First-principles data

formula & symmetry & method & result & lab value \\
\hline
rhombohedral BiBa2I & R-3m, No. 166 & r2SCAN+rVV10 & hole mass in the heaviest direction 2.48 mₑ; holes' distance to the next band at their edge 0.00 eV; electrons' least distance to the next band, among the states near their edge 1.75 eV; holes' least distance to the next band, among the states near their edge 0.00 eV & - \\
monoclinic CdLiRbO2 & C2/m, No. 12 & r2SCAN & hole mass in the heaviest direction 12.29 mₑ; holes' distance to the next band at their edge 0.15 eV; electrons' least distance to the next band, among the states near their edge 1.91 eV; holes' least distance to the next band, among the states near their edge 0.01 eV; distance from the electrons' edge to the other spin's 0.00 eV; distance from the holes' edge to the other spin's 0.00 eV & - \\
LiCaSb & Pnma & r2SCAN & hole mass in the heaviest direction 0.66 mₑ; holes' distance to the next band at their edge 0.22 eV; electrons' least distance to the next band, among the states near their edge 0.00 eV; holes' least distance to the next band, among the states near their edge 0.14 eV; mean mass of the heavier carrier in r2SCAN 0.47 mₑ & - \\
γ-gallium(II) selenide & R3m, No. 160 & r2SCAN+rVV10 & hole mass in the heaviest direction 1.59 mₑ; holes' distance to the next band at their edge 1.30 eV; electrons' least distance to the next band, among the states near their edge 0.56 eV; holes' least distance to the next band, among the states near their edge 1.21 eV; mean electron mass within the layers 0.24 mₑ & GaSe (phase not stated): hole mass = 0.5 m_e (density-of-states, approximate value, p-type, Hall constant) \\
tetragonal Bi2Mn2Ba & I4/mmm, No. 139 & r2SCAN & hole mass in the heaviest direction 2.04 mₑ; holes' distance to the next band at their edge 0.28 eV; electrons' least distance to the next band, among the states near their edge 0.00 eV; holes' least distance to the next band, among the states near their edge 0.21 eV & - \\
monoclinic Bi3IBr & C2/m, No. 12 & r2SCAN+rVV10 & hole mass in the heaviest direction 1.51 mₑ; holes' distance to the next band at their edge 0.23 eV; electrons' least distance to the next band, among the states near their edge 0.27 eV; holes' least distance to the next band, among the states near their edge 0.14 eV; mean mass of the heavier carrier 0.97 mₑ & - \\
antiperovskite Sr3SbN & Pm-3m, No. 221 & r2SCAN+rVV10 & hole mass in the heaviest direction 0.45 mₑ; holes' distance to the next band at their edge 0.00 eV; electrons' least distance to the next band, among the states near their edge 0.00 eV; holes' least distance to the next band, among the states near their edge 0.00 eV; limited density-of-states mass of the electrons 0.50 mₑ & - \\
monoclinic ordered In0.5Al0.5S & C2/c, No. 15 & r2SCAN & hole mass in the heaviest direction 1.37 mₑ; holes' distance to the next band at their edge 1.90 eV; electrons' least distance to the next band, among the states near their edge 2.45 eV; holes' least distance to the next band, among the states near their edge 0.88 eV & - \\
K3TlF4 & Pm-3m & r2SCAN & hole mass in the heaviest direction 0.61 mₑ; holes' distance to the next band at their edge 2.87 eV; electrons' least distance to the next band, among the states near their edge 1.09 eV; holes' least distance to the next band, among the states near their edge 2.77 eV; mean mass of the heavier carrier 0.74 mₑ; ratio of the heavier carrier's mean mass to the lighter one's 1.22 & - \\
MnCl3 & P31 & r2SCAN+rVV10 & hole mass in the heaviest direction 2.47 mₑ; holes' distance to the next band at their edge 0.50 eV; electrons' least distance to the next band, among the states near their edge 0.08 eV; holes' least distance to the next band, among the states near their edge 0.31 eV & - \\
CsTlGe2I6 & R3 & r2SCAN+rVV10 & hole mass in the heaviest direction 0.18 mₑ; holes' distance to the next band at their edge 1.19 eV; electrons' least distance to the next band, among the states near their edge 0.10 eV; holes' least distance to the next band, among the states near their edge 1.10 eV & - \\
monoclinic zirconium trisulfide & P2_1/m, No. 11 & r2SCAN+rVV10 & hole mass in the heaviest direction 3.61 mₑ; holes' distance to the next band at their edge 0.15 eV; electrons' least distance to the next band, among the states near their edge 0.40 eV; holes' least distance to the next band, among the states near their edge 0.00 eV; mean electron mass within the layers 0.58 mₑ & hole mass = 0.49 m_e (along a, nano-ARPES) \\